Calculated properties

Crystal  Symmetry  Case  Theory  Volume [A^3/atom]  measured
trigonal HfTiN₂  P3̄m1, #164  -  PET-OMat-S (machine-learned potential)  11.1  -
Co3Zn2O8  P63mc  -0.5% biaxial strain in the (0001) plane  DFT-PBEsol  9.7  -
hcp Co  P63/mmc  -1% uniaxial strain along [0001]  EAM (force field)  11.1  unstrained Co (P63/mmc): volume = 11.07 Å³/atom (diffraction)
rhombohedral ZnSnO₃  R32, #155  -  DFT-PBEsol  11.4  -